crystal  space group  case  theory  result  lab value
IrFeMg  Imma, orthorhombic  FM configuration  GGA-PBEsol  unit-cell edge length a 4.742 Å; cell length b 5.308 Å; lattice constant c 6.929 Å; density ρ 10.37 g/cm^3; nearest-neighbor distance averaged over all atoms 2.570 Å  -
Bi$_4$Pt$_4$Zr$_2$Hf  I$\bar{4}$2m, tetragonal  shear strain of +1.12% between the [100] and [001] directions  MACE-MPA-0 (machine-learned potential)  energy relative to the unstrained structure 0.360 meV/atom; shear stress τ 0.408 GPa  -
Pb$_3$Pd$_2$RuMg$_3$  P$\bar{6}$2m, hexagonal  at the lattice parameters of Mg$_3$RuPd$_2$Sn$_3$  HSE06  average DOS within approximately ±0.2 eV of the Fermi level 0.344 states/eV per atom  -
C$_{14}$H$_{10}$P$_4$  P$\bar{1}$, triclinic  -  HSE06+D3(BJ)  theoretical smallest valence-to-conduction band gap at the same k-point 2.913 eV  -
germanium tetrafluoride (GeF$_4$)  C2/c, monoclinic  -  HSE06+D3  theoretical VBM–CBM gap 8.31 eV  -
GaPtV  Cmcm, orthorhombic  -3% uniaxial strain parallel to [010]  MACE-MPA-0 (machine-learned potential)  energy relative to the unstrained structure 7.170 meV/atom; applied uniaxial stress (σ > 0 for tension) -5.727 GPa  -
Cd3Zn3S2Se4  Pm  -  GLLB-SC  CBM effective mass 0.13 m₀  -
CrRbSe$_2$O$_8$  P$\bar{3}$, trigonal  -  vdW-DF2  magnetic moment 0.25 μ_B/atom  -
Mo$_8$W$_2$Nb  C2/m, monoclinic  (001)-plane biaxial strain: +2.4%  MACE-MPA-0 (machine-learned potential)  energy relative to the unstrained structure 21.66 meV/atom; mean in-plane normal stress in the tension-positive convention 8.825 GPa  -
Al$_3$AgTi  P3m1, trigonal  pressurized to 15 GPa  GGA-PBEsol  average DOS within approximately ±0.2 eV of the Fermi level 0.576 states/eV per atom  -
Hg$_3$Be$_2$SSe$_4$  R3m, rhombohedral  -  BEEF-vdW  E$_f$ -0.21 eV/atom  -
ilmenite nickel titanate  R$\bar{3}$, rhombohedral  +2% uniaxial strain parallel to [0001]  HSE06  cell volume per atom 10.2 A^3/atom  unstrained NiTiO3 (R-3): volume 10.08 Å³/atom (diffraction)